Calculated properties

crystal	space group	case	expt.	method	remark	result
Sc3HfZr2Ru3Ir3	Imm2	-	-	r2SCAN	-	volume 16.9 Å³/atom
Hf₂PtSe₃Te₃	-	2D slab	-	LDA	-	ionization energy 5.14 eV
Ca₃SnSe₄	-	(110) slab, about 12 Å thick ({100} on the underlying cubic axes)	-	HSE06	-	ionization energy 4.20 eV
rutile SnO₂	P4₂/mnm	As-for-O substitution (As_O), 1 in 16	undoped SnO2 (P42/mnm): band gap 3.64 eV	PBEsol	doubtful	calculated widest gap near the Fermi level 0.410 eV
YTiGe	I4/mmm	(100) surface plane, 8.0 Å film	-	LDA	-	net moment 0.00 μB/atom
wulfenite (PbMoO4)	I41/a	-	shear modulus 24.45 GPa (298 K, Hill average from single-crystal elastic constants, ultrasonic pulse), Young's modulus 66 GPa, C11 109 GPa (ultrasound velocities), C12 68.3 GPa (experiment of Coquin 1971), C13 50.7 GPa (single crystal, 293 K), C33 91.7 GPa (single crystal)	PET-OMat-S (machine-learned potential)	-	shear modulus (Hill average) 22.85 GPa; Young's modulus (Hill average) 61.48 GPa; elastic constant C11 98.08 GPa; elastic constant C12 61.13 GPa; elastic constant C13 48.22 GPa; elastic constant C33 87.54 GPa
Zr₂Co	I4/mcm	-	formation enthalpy -0.2736 eV/atom (298 K, direct synthesis calorimetry)	PBEsol	-	energy of formation -0.29 eV/atom
Ir₄Zn₅	I4/mmm	(110) surface plane, 11.2 Å film	-	HSEsol	-	density of states within about 0.2 eV of the Fermi level 0.528 states/eV per atom
ZnTe	P4₂/mnm	-	ZnTe (zincblende (B3), F-43m): formation enthalpy -120 kJ/mol, or -0.624 eV/atom (298 K)	PET-MAD-S 1.6 (machine-learned potential)	-	energy of formation -0.53 eV/atom
ZrMnIrGe	F-43m	-	-	r2SCAN	-	volume 14.9 Å³/atom
Rb₂NiCl₅	I4mm	(100) surface plane, 10.5 Å film	-	vdW-DF2	-	calculated band gap 0.62 eV
Pd₃AgTe	P2₁/m	(010) surface plane, 9.4 Å film	-	r2SCAN	-	work function 4.62 eV
TaNb10	C2/m	-	-	HSE06	doubtful: it includes the strain energy of another functional's geometry	energy of formation 0.00 eV/atom
BaNiRuGe₂	I-4m2	(100) surface plane, 8.1 Å film	-	BEEF-vdW	doubtful: it includes the strain energy of another functional's geometry	surface energy 1.04 J/m2
CaIrAl₄Si₂	P4/mmm	neutral Si-on-Al antisite (Si_Al), 32-atom cell	-	OFR2	-	density of states within about 0.4 eV of the Fermi level 0.227 states/eV per atom
ordered Sr₀.₂₅Ca₀.₇₅Au	P4/mmm	neutral H in an interstitial position (Hᵢ), 32-atom cell	-	r2SCAN	-	density of states within about 0.4 eV of the Fermi level 0.561 states/eV per atom
TiGa₂F₈	C2/m	Pb-for-Ga substitution (Pb_Ga), 1 in 6	-	PBEsol	-	net spin moment of the cell 1 μB; largest spin moment on one atom 0.399 μB
Nb2Sn2TeS5Se2	Cm	-	-	rev-vdW-DF2	-	volume 24.1 Å³/atom
Ta₂Ru₃In	P4/mmm	neutral In-on-Ru antisite (In_Ru) (next to 6 Ru and 8 Ta), 24-atom cell	-	TASK	-	density of states within about 0.4 eV of the Fermi level 0.728 states/eV per atom
TeOSe	P2₁/m	Sb-for-Se substitution (Sb_Se), 1 in 8	-	HSE06+D3(BJ)	-	calculated gap between filled and empty levels 0.836 eV; net spin moment of the cell 1 μB; largest spin moment on one atom 0.421 μB
Y₆C₂N	C2/m	neutral Y-site vacancy (V_Y) (next to 3 C), 36-atom cell	-	optPBE-vdW	doubtful: the average over energy may be far from the value at the Fermi level itself, and can even change the other way	density of states within about 0.4 eV of the Fermi level 0.794 states/eV per atom
Mg2TaPd9	P4/mmm	neutral Pd vacancy (site 2 of 4), 24-atom cell	-	PBEsol	-	density of states within about 0.4 eV of the Fermi level 0.630 states/eV per atom
Y₄InS₂	P2₁/m	Sn-for-In substitution (Sn_In), 1 in 4	-	PET-MAD-S 1.6 (machine-learned potential)	-	substitution energy -0.48 eV
NbMo₃S₄Se₄	P-6m2	Sb-for-Mo substitution (Sb_Mo) (next to 3 S and 3 Se), 16.7% Sb	-	r²SCAN+D3(BJ)	-	lattice constant a 3.307 Å; lattice constant c 25.41 Å; mean distance from the doped site to its 6 nearest neighbours 2.686 Å; change in volume per atom 3.050 %